Computed values

Task: estimate the revPBE+D3(BJ) result for hexagonal close-packed La (biaxial ε_∥ = +0.8%, (0001) plane).
Answer: cell volume per atom 36.9 Å³ per atom
Experiment gives unstrained La (Fm-3m) a volume of 37.13 Å³/atom (diffraction).

Task: estimate the SCAN result for hexagonal diamond Si (P6_3/mmc).
Answer: cell volume per atom 20.0 Å³ per atom
In experiments on Si (Fd-3m), the volume is 20.02 Å³/atom (diffraction).

Q: What does PET-OMat-S (machine-learned potential) give for CdHgSTe (R3m)?
A: The cell volume per atom is 31.6 Å³ per atom.

Q: What does GFN1-xTB (tight binding) give for ordered In0.2Ga0.6Al0.2As (Imm2) (Imm2 configuration, 40% heteroatomic pairs)?
A: The cell volume per atom is 23.8 Å³ per atom.

Task: estimate the PBE result for LiRhAl2 (Fm-3m).
Answer: cell volume per atom 13.9 Å³ per atom
In experiments on it, the volume is 13.35 Å³/atom (diffraction).

Q: What does PBEsol give for rutile MnO2 (biaxial ε_∥ = -0.5%, (001) plane)?
A: The cell volume per atom is 9.0 Å³ per atom.
Measurements on unstrained MnO2 (P42/mnm) find a volume of 9.24 Å³/atom (diffraction).

Q: What does PET-MAD-S 1.6 (machine-learned potential) give for ordered Al0.5Ga0.5P0.75As0.25 (Pm) (at a pressure of 1.5 GPa)?
A: The cell volume per atom is 20.6 Å³ per atom.

Q: What does PBE+D3(BJ) give for Zn2SbBr (P3m1) (+3% uniaxial strain along [1-100])?
A: The cell volume per atom is 29.1 Å³ per atom.

Q: What does MACE-MPA-0 (machine-learned potential) give for KLaO6Ru2 (I-42m) (biaxial ε_∥ = -1.5%, (001) plane)?
A: The cell volume per atom is 12.3 Å³ per atom.

Task: estimate the PBE result for ordered Ga0.5Al0.5Sb (P3m1).
Answer: cell volume per atom 30.4 Å³ per atom

Task: estimate the PET-OMat-S (machine-learned potential) result for TiV2NbO8 (Cmmm) (-1.5% biaxial strain in the (001) plane).
Answer: cell volume per atom 10.9 Å³ per atom

Task: estimate the MACE-MPA-0 (machine-learned potential) result for Sr2NbTiO6 (P4/mmm).
Answer: cell volume per atom 13.0 Å³ per atom

Q: What does PBE give for CuFe2Ni5 (Pmmm) (biaxial ε_∥ = -0.5%, (001) plane)?
A: The cell volume per atom is 11.2 Å³ per atom.

Task: estimate the PBE+U result for MnO14Sr6V3 (Amm2).
Answer: cell volume per atom 13.1 Å³ per atom

Task: estimate the rigid-ion Morse (force field) result for O8Si3Zr (P2/m).
Answer: cell volume per atom 9.4 Å³ per atom

Q: What does PBEsol give for LiNiO2 (Fddd)?
A: The cell volume per atom is 8.3 Å³ per atom.

Task: estimate the MACE-MPA-0 (machine-learned potential) result for ordered NiGe0.25Si0.75 (R3).
Answer: cell volume per atom 11.7 Å³ per atom

Q: What does PW91 give for CsCl-type PbTe?
A: The cell volume per atom is 31.6 Å³ per atom.
As measured, PbTe (Fm-3m) has a volume of 33.36 Å³/atom (120 K, diffraction).

Task: estimate the PBEsol result for Mg4O7Zn3 (R-3m) (+0.75% uniaxial strain parallel to [0001]).
Answer: cell volume per atom 9.6 Å³ per atom

Q: What does EAM (force field) give for Co2NiPt (P4/mmm)?
A: The cell volume per atom is 11.7 Å³ per atom.

Task: estimate the PET-OMAD-S (machine-learned potential) result for CNTaW (Cm).
Answer: cell volume per atom 10.5 Å³ per atom

Task: estimate the MACE-MPA-0+D3(BJ) (machine-learned potential) result for ordered Al1.5Ga0.5O3 (R3).
Answer: cell volume per atom 8.9 Å³ per atom

Task: estimate the RPBE result for HfTiO4 (Pnc2) (+2.4% biaxial strain in the (001) plane).
Answer: cell volume per atom 12.1 Å³ per atom

Q: What does PBEsol give for Zn3As2 (Pn-3m) (at 3 GPa)?
A: The cell volume per atom is 19.1 Å³ per atom.
In experiments on Zn3As2 (Pn-3m) at ambient pressure, the volume is 19.61 Å³/atom (diffraction).

Task: estimate the r²SCAN result for PtSn4 (Ccce).
Answer: cell volume per atom 23.8 Å³ per atom
In experiments on PtSn4 (Ccce), the volume is 23.39 Å³/atom (diffraction).

Task: estimate the WC result for γ-Ge3N4 (Fd-3m).
Answer: cell volume per atom 10.0 Å³ per atom

Task: estimate the MACE-MPA-0 (machine-learned potential) result for IrCoSi2 (P21) (-2.4% uniaxial strain along [001]).
Answer: cell volume per atom 12.0 Å³ per atom

Q: What does SevenNet-0 (machine-learned potential) give for CrHfN3Ti (Imm2)?
A: The cell volume per atom is 10.2 Å³ per atom.

Q: What does optB88-vdW give for t-HfO2 (biaxial ε_∥ = +3%, (001) plane)?
A: The cell volume per atom is 11.6 Å³ per atom.
Measurements on unstrained HfO2 (P21/c) find a volume of 11.53 Å³/atom (diffraction).

Task: estimate the MACE-MPA-0 (machine-learned potential) result for Hf2O6PbSr (P4/mmm).
Answer: cell volume per atom 14.3 Å³ per atom

Task: estimate the PET-MAD-S 1.6 (machine-learned potential) result for In2GaAs3 (Imm2).
Answer: cell volume per atom 26.5 Å³ per atom

Task: estimate the PBEsol result for Co4Fe7Ni3 (P4/mmm) (-1.5% uniaxial strain parallel to [001]).
Answer: cell volume per atom 11.0 Å³ per atom